| Compound | Symmetry | System | Functional | Result | expt. |
|---|---|---|---|---|---|
| Cd1 Mg2 Te6 Zn3 | P3m1 | +2.4% equibiaxial strain in (0001) | DFT-r2SCAN | unit-cell parameter a 4.552 angstrom; lattice parameter c 21.63 angstrom; crystallographic density Dx 4.804 g/cc; mean nearest-neighbor separation 2.721 angstrom; distance from magnesium to the closest atom in its first coordination shell 2.790 angstrom; longest Mg bond length in the first coordination shell 2.795 angstrom | - |
| B1 C1 K1 | P6₃/mmc | - | DFT-r2SCAN | unit-cell parameter a 2.854 angstrom; lattice parameter c 9.798 angstrom; crystallographic density Dx 2.976 g/cc; mean nearest-neighbor separation 2.050 angstrom; mean B–neighbor distance (3 nearest neighbors) 1.648 angstrom | - |
| NaGeP | P63mc | - | DFT-r2SCAN | unit-cell parameter a 3.642 angstrom; lattice parameter c 11.22 angstrom; crystallographic density Dx 3.260 g/cc; mean nearest-neighbor separation 2.595 angstrom | - |
| chalcopyrite AgAlTe₂ | - | -0.8% equibiaxial strain in (110) | DFT-r2SCAN | unit-cell parameter a 6.374 angstrom; lattice parameter c 12.00 angstrom; crystallographic density Dx 5.315 g/cc; mean nearest-neighbor separation 2.666 angstrom; distance from aluminum to the closest atom in its first coordination shell 2.625 angstrom; longest Al bond length in the first coordination shell 2.631 angstrom | unstrained AgAlTe2 (chalcopyrite, I-42d): a = 6.309, c = 11.85 Å (298 K) |
| H1 W1 | P6₃/mmc | - | DFT-r2SCAN | unit-cell parameter a 2.924 angstrom; lattice parameter c 4.742 angstrom; crystallographic density Dx 17.48 g/cc; mean nearest-neighbor separation 2.063 angstrom; mean W–neighbor distance (6 nearest neighbors) 2.063 angstrom | - |
| Au1 Ge1 Lu1 | P6₃mc | -2% [11̄00] uniaxial strain | DFT-PBEsol | unit-cell parameter a 4.328 angstrom; lattice parameter c 7.054 angstrom; crystallographic density Dx 12.71 g/cc; mean nearest-neighbor separation 2.686 angstrom; distance from lutetium to the closest atom in its first coordination shell 2.887 angstrom; longest Lu bond length in the first coordination shell 3.528 angstrom | unstrained Au1 Ge1 Lu1 (P63mc): a = 4.378, c = 7.114 Å (X-ray diffraction) |
| F1 In1 Mo1 O4 | C2/m | -1.5% [001] uniaxial strain | DFT-r2SCAN | unit-cell parameter a 9.135 angstrom; b-axis length 7.113 angstrom; crystallographic density Dx 4.117 g/cc; mean nearest-neighbor separation 1.858 angstrom; distance from fluorine to the closest atom in its first coordination shell 2.101 angstrom; longest F bond length in the first coordination shell 2.125 angstrom | - |
| ScTiGe | P4/nmm | - | DFT-r2SCAN | unit-cell parameter a 3.901 angstrom; lattice parameter c 7.296 angstrom; crystallographic density Dx 4.950 g/cc; mean nearest-neighbor separation 2.764 angstrom; mean Ge–neighbor distance (9 nearest neighbors) 2.789 angstrom | - |